DFT results

formula  space group  system  theory  remark  result  experiment
rhombohedral MgS$_2$O$_6$  R3  -  r2SCAN  doubtful: it includes the strain energy of another functional's geometry  formation energy -1.64 eV per atom  -
Ti4Se7S  Cm  -  r2SCAN+rVV10  -  density of states within about 0.4 eV of the Fermi level 0.295 states/eV per atom  -
tetragonal calcium scandium arsenide (CaScAs)  P4/nmm  -  HSE06  without LO-TO splitting  highest zone-center phonon 275 cm⁻¹  -
orthorhombic IrPtGeSi  Pmc2$_1$  -  r2SCAN  -  electron-phonon coupling constant λ 0.288; electrons' mean free path at 300 K 11.35 nm  -
tetragonal intermetallic RuCu$_8$  I4/mmm  under 12 GPa  PET-MAD-S 1.6 (machine-learned potential)  without LO-TO splitting  highest zone-center phonon 266 cm⁻¹  -
tetragonal gallium aluminum arsenide (Ga$_2$AlAs$_3$)  I-4m2  under 0.5 GPa  r2SCAN  -  lowest optical phonon at the zone centre (negative if imaginary) 73.60 cm⁻¹; mean lattice thermal conductivity at 300 K 36.92 W/(m K); lattice thermal conductivity across the c axis at 300 K 40.14 W/(m K); mean lattice thermal conductivity at 300 K with a single isotope of each element 37.58 W/(m K)  -
rhombohedral hafnium indium carbide (Hf$_2$InC)  R3m  -  r2SCAN  -  density of states within about 0.2 eV of the Fermi level 0.227 states/eV per atom; mean Fermi velocity 6.647 10⁵ m/s  -
tetragonal intermetallic ZrV$_4$Mo$_3$  P4/mmm  -  HSE06  -  calculated band gap 0.00 eV  -
rhombohedral Ga$_4$Al$_3$P$_4$As$_3$  R3m  -  HSE06  -  calculated smallest direct gap 2.053 eV; hole mass (harmonic mean over directions) 0.278 m_e  -
tetragonal cadmium oxide (CdO)  I4/m  +1.2% strain applied along the [100] axis  PBEsol  -  lowest optical phonon at the zone centre (negative if imaginary) 36.35 cm⁻¹  -
palmierite-type Ba$_3$Nb$_2$O$_8$  -  -  HSE06  -  volume 17.5 Å³ per atom  volume 17.29 Å³/atom (diffraction)
tetragonal intermetallic TaPt  P4/nmm  -  HSE12s  -  density of states within about 0.2 eV of the Fermi level 0.334 states/eV per atom; mean Fermi velocity 7.190 10⁵ m/s  -
trigonal RbNiAsF$_6$  P3  -  HSE06  -  calculated band gap 5.44 eV  -
cubic lithium zirconium iridium silicide (LiZrIrSi)  F-43m  -  PBEsol  without LO-TO splitting  highest zone-center phonon 421 cm⁻¹  -
orthorhombic intermetallic LaLiZn$_2$Al  Imm2  at the lattice parameters of LaPdZn$_2$Al  HSE06  -  calculated band gap 0.00 eV  -
L12 Ni$_3$Ge  Pm-3m  (111) in-plane biaxial strain of -4.5%  LDA  without LO-TO splitting  highest zone-center phonon 390 cm⁻¹  -